With DFT (r2SCAN), we obtain for V3MnIr4 (Cmmm, No. 65) (remark: doubtful) a density of electronic states g(E) within roughly 0.2 eV on either side of the Fermi level of 0.656 states/eV per atom, a spin polarization near E_F of -20.16 % and a largest on-site spin moment of 3.323 μB.
With hybrid DFT (HSE06), we obtain for U2Cu2In (P4/mbm) (remark: not the ground state) a magnetic moment of 1.33 μ_B/atom.
Calculations on FeB (P-6m2, No. 187) with MACE-MPA-0 (machine-learned potential) yield a mean atomic volume of 8.3 A^3/atom. When FeB (Pnma) is measured, the volume is 8.23 Å³/atom (300 K, diffraction).
Calculations on BaSeP2O8 (C2/m, No. 12) (-3% biaxial strain in the (001) plane) with BEEF-vdW yield a mean atomic volume of 13.9 A^3/atom.
Calculations on MgCdHg2S4 (Pmm2, No. 25) with hybrid DFT (HSE06) yield a computed lowest direct band-gap energy E_dir of 1.649 eV.
Calculations on tetragonal copper nitroprusside (FeCuC5N6O) (+1.6% biaxial strain in the (110) plane) with MS1 yield a largest on-site spin moment of 0.748 μB.
Calculations on Cd2Be4Se3Te3 (P3m1, No. 156) with DFT (r2SCAN) yield a mean atomic volume of 23.7 A^3/atom.
With DFT (PBEsol), we obtain for Ta3VC4 (Pm-3m) a mean atomic volume of 10.5 A^3/atom.
With vdW-DF, we obtain for Mg2HgS2Te (Imm2, No. 44) an electron effective mass m* of 0.18 m_0.
With MACE-MPA-0 (machine-learned potential), we obtain for SmNiSi (I41md, No. 109) a single-crystal elastic constant C44 of 33.33 GPa, a ν_VRH of 0.339, an isotropic aggregate V_P of 4.509 km s⁻¹, a polycrystalline transverse sound velocity of 2.224 km s⁻¹ and a Debye temperature from elastic constants of 277.9 K.
Calculations on Rh3PtCu3 (R3m, No. 160) with MS1 (remark: doubtful: it includes the strain energy of another functional's geometry) yield an E_f of 0.04 eV/atom.
Calculations on CsCl-type CoSi (Pm-3m) (no spin) with hybrid DFT (HSE06) yield a density of electronic states g(E) within roughly 0.4 eV on either side of the Fermi level of 0.672 states/eV per atom.
Calculations on BaBi2Al2O7 (R32, No. 155) (-2% uniaxial strain along [0001]) with DFT (PBEsol) yield an energy relative to the unstrained structure of 1.811 meV atom⁻¹ and a uniaxial stress (tension positive) of -1.442 GPa.
With PET-OMat-S (machine-learned potential), we obtain for Ni5Sn (Cmmm, No. 65) (remark: without LO-TO splitting) a maximum zone-center phonon frequency (no LO-TO splitting) of 260 cm⁻¹.
With SevenNet-l3i5 (machine-learned potential), we obtain for Li4Co3IrTe8 (R-3m, No. 166) (remark: without LO-TO splitting) a maximum zone-center phonon frequency (no LO-TO splitting) of 465 cm⁻¹.
With vdW-DF2, we obtain for Fe13CoIr2 (P4/mmm, No. 123) a density of electronic states g(E) within roughly 0.4 eV on either side of the Fermi level of 1.046 states/eV per atom, a spin polarization near E_F of 1.08 % and a largest on-site spin moment of 2.346 μB.
With PET-MAD-S 1.6 (machine-learned potential), we obtain for SnGe2SeTe2 (P-3m1, No. 164) an E_f of -0.11 eV/atom.
With GLLB-SC, we obtain for Na4BaAs2 (R-3m) a computed E_g of 2.11 eV.
With rVV10, we obtain for CmPd3 (Pm-3m) (-1.5% uniaxial strain along [110]) a magnetic moment of 0.00 μ_B/atom.
With DFT-LDA, we obtain for Mg3WPd12 (P4/mmm, No. 123) (at 12 GPa) a computed E_g of 0.00 eV.
Calculations on CoAg2Al2 (R3m, No. 160) (spins ferromagnetic) with r²SCAN-L yield a density of electronic states g(E) within roughly 0.4 eV on either side of the Fermi level of 0.483 states/eV per atom, a spin polarization near E_F of -30.16 % and a largest on-site spin moment of 1.387 μB.
With SevenNet-l3i5 (machine-learned potential), we obtain for Sc2CoSiGe (C2/m, No. 12) an E_f of -0.87 eV/atom.
With DFT (PBEsol), we obtain for MgSn2P2 (R-3m, No. 166) a bulk modulus of 59 GPa.
Calculations on GeSeTe (Immm) with rVV10 yield a mean atomic volume of 31.1 A^3/atom.
With AM05, we obtain for Tl2YBiS4 (P2/m) a bulk modulus of 46 GPa.
With DFT (PBEsol), we obtain for Cs2GeCl5Br (I4mm, No. 107) a computed E_g of 1.68 eV.
Calculations on PtPdSi (F-43m, No. 216) with PET-OMAD-S (machine-learned potential) (remark: without LO-TO splitting) yield a maximum zone-center phonon frequency (no LO-TO splitting) of 326 cm⁻¹.
Calculations on MgSc3Se (Cmcm) with SevenNet-l3i5 (machine-learned potential) (remark: doubtful: it relaxed to a cell whose proportions differ from the given one's by over 8%) yield an E_f of -0.60 eV/atom.
Calculations on Rh4Pd5 (I4/mmm) with DFT (PBEsol) yield a density of electronic states g(E) within roughly 0.2 eV on either side of the Fermi level of 1.938 states/eV per atom.
Calculations on Cs2Zn2BiP (P-6m2, No. 187) with SevenNet-0 (machine-learned potential) yield a mean atomic volume of 34.7 A^3/atom.
With rev-vdW-DF2, we obtain for Cu2N2C2SO (Pm, No. 6) an electron effective mass m* of 1.06 m_0.
With DFT (PBEsol), we obtain for Mg3Pd4Al (I4/mmm, No. 139) (remark: without LO-TO splitting) a maximum zone-center phonon frequency (no LO-TO splitting) of 316 cm⁻¹.